Simulation summary

[SevenNet-0 (machine-learned potential)] trigonal BaPdPO6 [P312]: volume = 14.0 Å³ per atom
[GGA-PBEsol] CsRbAl2S4 [C2], -1% uniaxial strain along [010]: volume = 28.9 Å³ per atom
[HSE] cubic W [Pm-3n], (001) plane strained biaxially by +1.5%: volume = 16.4 Å³ per atom [observed: unstrained W (Pm-3n): volume 16.42 Å³/atom (diffraction)]
[HSE] CdMg2S2Se [R3m], at 8 GPa: volume = 22.1 Å³ per atom
[r2SCANh] Al2AsSb [P-4m2], +1.2% biaxial strain in the (001) plane: volume = 26.2 Å³ per atom
[LAK] cubic TiFeCoSi [F-43m], (001) plane strained biaxially by -0.75%: volume = 11.8 Å³ per atom
[r2SCAN+D3(BJ)-ATM] monoclinic Hf2S3Se [Pm], (100) plane strained biaxially by -2.25%: volume = 22.5 Å³ per atom
[PET-OMat-S (machine-learned potential)] rhombohedral In4AlAsSb4 [R3m]: volume = 33.8 Å³ per atom
[PET-OMat-S (machine-learned potential)] NaAg4Br5 [I4/mmm]: volume = 25.3 Å³ per atom
[PET-OMat-S (machine-learned potential)] rhombohedral Li4Ge4As3P [R3m]: volume = 20.0 Å³ per atom
[r²SCAN] BaHfIrAl [F-43m]: volume = 20.4 Å³ per atom
[GGA-PBEsol] tetragonal Mg2HfZrPt4 [P4/mmm]: volume = 16.9 Å³ per atom
[HSE] tetragonal CaZnGa6 [P4/mmm]: volume = 19.3 Å³ per atom
[HSE] orthorhombic BaZnTe2O7 [Ama2], external pressure of 5 GPa: volume = 13.5 Å³ per atom [observed: BaZnTe2O7 (Ama2) at ambient pressure: volume 14.12 Å³/atom (296 K, diffraction)]
[rev-vdW-DF2] Zn2CdHgS4 [P-42m]: volume = 23.0 Å³ per atom
[r2SCAN+rVV10] monoclinic Sc3N2 [C2/m]: volume = 14.0 Å³ per atom
[GGA-PBEsol] orthorhombic BaSr3O4 [Cmmm]: volume = 17.8 Å³ per atom
[GGA-PBEsol] rhombohedral BeZn4Se5 [R3m]: volume = 21.3 Å³ per atom
[r²SCAN] rhombohedral Mg2AlNbO6 [R3]: volume = 10.1 Å³ per atom
[MACE-MPA-0 (machine-learned potential)] orthorhombic ZrGeO4 [Cmmm], external pressure of 4 GPa: volume = 11.3 Å³ per atom [observed: ZrGeO4 (I41/a) at ambient pressure: volume 10.41 Å³/atom (diffraction)]
[WC] cubic InAl2Sn [Fm-3m]: volume = 21.8 Å³ per atom
[MACE-MPA-0+D3(BJ) (machine-learned potential)] Ba3SiO [Imma], at 1.5 GPa: volume = 29.3 Å³ per atom
[HSE] tetragonal ZrNi2P2 [I4/mmm]: volume = 12.7 Å³ per atom
[r2SCAN+SOC] orthorhombic Ga3AlNP3 [Pmm2]: volume = 17.8 Å³ per atom